NiCuAl₂ (Cmmm) | EAM (force field) | isotropic shear modulus μ (Hill approximation) 14.64 GPa | E_VRH 41.49 GPa | Hill-averaged Poisson ratio 0.417 | longitudinal sound velocity vl (polycrystalline) 4.813 km s⁻¹ | isotropic aggregate VS 1.817 km s⁻¹ | θD from the mean sound velocity 241.1 K
Zr₂FeAu₃ (R3̄m) | PET-OMat-S (machine-learned potential) | isotropic shear modulus μ (Hill approximation) 37.94 GPa | E_VRH 104.3 GPa | elastic stiffness c11 176.3 GPa | elastic stiffness c12 122.0 GPa | elastic stiffness c13 111.0 GPa | elastic stiffness c33 208.3 GPa
YAu₃ (Pm3̄m) | PET-OMat-S (machine-learned potential) | isotropic shear modulus μ (Hill approximation) 11.04 GPa | E_VRH 32.06 GPa | elastic stiffness c11 135.3 GPa | elastic stiffness c12 99.39 GPa | elastic stiffness c44 7.89 GPa | Hill-averaged Poisson ratio 0.452
Sn2PbSeTe2 (P3m1) | SevenNet-0 (machine-learned potential) | isotropic shear modulus μ (Hill approximation) 12.54 GPa | E_VRH 34.00 GPa | elastic stiffness c11 56.83 GPa | elastic stiffness c12 31.41 GPa | elastic stiffness c13 31.44 GPa | elastic stiffness c33 52.51 GPa
germanium | DFT (LDA) | isotropic shear modulus μ (Hill approximation) 48.02 GPa | E_VRH 116.5 GPa; vs lab value: shear modulus 54.5 GPa (isotropic aggregate from single-crystal elastic data), Young's modulus 138 GPa
TiSnS4 (P3m1) | PBE+D3(BJ) | isotropic shear modulus μ (Hill approximation) 22.99 GPa | E_VRH 57.78 GPa | elastic stiffness c11 136.3 GPa | elastic stiffness c12 32.43 GPa | elastic stiffness c13 11.71 GPa
ordered AlP₀.₂₅As₀.₅Sb₀.₂₅ (Pm) | PET-MAD-S 1.6 (machine-learned potential) | isotropic shear modulus μ (Hill approximation) 36.87 GPa | E_VRH 92.92 GPa | Hill-averaged Poisson ratio 0.260 | estimated Vickers hardness (empirical correlation) 5.567 GPa | longitudinal sound velocity vl (polycrystalline) 5.644 km s⁻¹ | isotropic aggregate VS 3.213 km s⁻¹
cubic strontium titanium oxide (Pm3̄m) | PW91 | isotropic shear modulus μ (Hill approximation) 109.6 GPa | E_VRH 271.2 GPa | elastic stiffness c11 317.4 GPa | elastic stiffness c12 99.05 GPa | elastic stiffness c44 109.9 GPa; vs lab value: shear modulus 117 GPa (perovskite, isotropic aggregate), Young's modulus 285 GPa, C11 315.6 GPa (single crystal, 300 K), C12 102.5 GPa (cubic, single crystal), C44 127 GPa (cubic)